DFT results

1. θ-aluminum(III) oxide: r2SCAN meta-GGA VRH shear modulus G 115.4 GPa, Young's modulus E in the Hill approximation 292.1 GPa, highest phonon frequency at q = 0 for the cell used in the calculation 848.1 cm^-1, ν_VRH 0.265, speed of sound (longitudinal, polycrystalline) 9.989 km/s, S-wave velocity of the polycrystalline material 5.646 km/s [expt.: Al2O3 (R-3c): longitudinal speed of sound = 10.88 km/s (295 K, Voigt-Reuss-Hill average of measured elastic constants); Al2O3 (alumina): Poisson's ratio = 0.22 (298 K); Al2O3 (corundum, R-3c): shear modulus = 163.2 GPa (298 K, isotropic average); Al2O3 (α (corundum), R-3c): Young's modulus = 386 GPa (ceramic, 99.9% pure); Al2O3 (α-Al2O3, R-3c): transverse speed of sound = 6.336 km/s (300 K, adiabatic, Hill average of single-crystal constants, ultrasonic pulse)]
2. monoclinic VMoGe4 in C2/m, #12: PET-OMat-S (machine-learned potential) VRH shear modulus G 112.5 GPa, Young's modulus E in the Hill approximation 268.0 GPa, highest phonon frequency at q = 0 for the cell used in the calculation 259.5 cm^-1, ν_VRH 0.191, speed of sound (longitudinal, polycrystalline) 6.068 km/s, S-wave velocity of the polycrystalline material 3.752 km/s
3. monoclinic Hg4S2SeTe in C2/m, #12: PET-OMat-S (machine-learned potential) VRH shear modulus G 15.85 GPa, Young's modulus E in the Hill approximation 43.06 GPa, ν_VRH 0.358, speed of sound (longitudinal, polycrystalline) 2.802 km/s, S-wave velocity of the polycrystalline material 1.316 km/s, elastic-constant Debye temperature T_D 152.2 K
4. rhombohedral CdIn4P4Se in R3m, #160: PET-OMAD-S (machine-learned potential) VRH shear modulus G 27.60 GPa, Young's modulus E in the Hill approximation 72.00 GPa, second-order elastic constant C11 104.6 GPa, second-order elastic constant C12 41.85 GPa, second-order elastic constant C13 36.43 GPa, second-order elastic constant C33 113.2 GPa
5. monoclinic Mg2SiGeO6 in C2/m, #12: PET-MAD-S 1.6 (machine-learned potential) VRH shear modulus G 98.89 GPa, Young's modulus E in the Hill approximation 254.9 GPa, highest phonon frequency at q = 0 for the cell used in the calculation 786.6 cm^-1, enthalpy of mixing ΔH_mix from the Cmcm end members MgSiO3 and MgGeO3 9.809 meV/atom, ν_VRH 0.289, speed of sound (longitudinal, polycrystalline) 8.395 km/s
6. Ag2CuAsS4 in I-4: PET-OMAD-S (machine-learned potential) VRH shear modulus G 16.38 GPa, Young's modulus E in the Hill approximation 45.51 GPa, second-order elastic constant C11 87.19 GPa, second-order elastic constant C12 65.15 GPa, second-order elastic constant C13 61.77 GPa, second-order elastic constant C33 72.87 GPa
7. orthorhombic GaAlBSb3 in Imm2, #44: DFT (PBEsol) VRH shear modulus G 35.92 GPa, Young's modulus E in the Hill approximation 90.80 GPa, ν_VRH 0.264, H_V (empirical estimate) 5.424 GPa, speed of sound (longitudinal, polycrystalline) 4.615 km/s, S-wave velocity of the polycrystalline material 2.614 km/s
8. orthorhombic Ca2ZnAs2 in Cmc21, #36: SevenNet-0 (machine-learned potential) VRH shear modulus G 18.73 GPa, Young's modulus E in the Hill approximation 49.16 GPa, highest phonon frequency at q = 0 for the cell used in the calculation 199.0 cm^-1, ν_VRH 0.312, speed of sound (longitudinal, polycrystalline) 4.113 km/s, S-wave velocity of the polycrystalline material 2.149 km/s
9. hexagonal NaSnAs in P63mc, #186: PBEsol+D3(BJ) VRH shear modulus G 20.75 GPa, Young's modulus E in the Hill approximation 51.85 GPa, second-order elastic constant C11 76.02 GPa, second-order elastic constant C12 21.07 GPa, second-order elastic constant C13 22.79 GPa, second-order elastic constant C33 39.37 GPa
10. monoclinic Cs2ZrBrCl5 in Cm, #8: PET-OMAD-S (machine-learned potential) VRH shear modulus G 6.28 GPa, Young's modulus E in the Hill approximation 16.14 GPa, highest phonon frequency at q = 0 for the cell used in the calculation 307.0 cm^-1, enthalpy of mixing ΔH_mix from the P-3m1 end members Cs2ZrCl6 and Cs2ZrBr6 1.869 meV/atom, ν_VRH 0.284, speed of sound (longitudinal, polycrystalline) 2.387 km/s
11. cubic CsLiSeO4 in F-43m, #216: DFT (PBEsol) VRH shear modulus G 13.96 GPa, Young's modulus E in the Hill approximation 37.04 GPa, second-order elastic constant C11 45.99 GPa, second-order elastic constant C12 30.44 GPa, second-order elastic constant C44 20.66 GPa
12. tetragonal ordered Ga0.2Al0.8N in I-4, #82: SevenNet-l3i5 (machine-learned potential) VRH shear modulus G 108.6 GPa, Young's modulus E in the Hill approximation 274.3 GPa, second-order elastic constant C11 308.4 GPa, second-order elastic constant C12 116.3 GPa, second-order elastic constant C13 153.3 GPa, second-order elastic constant C33 272.1 GPa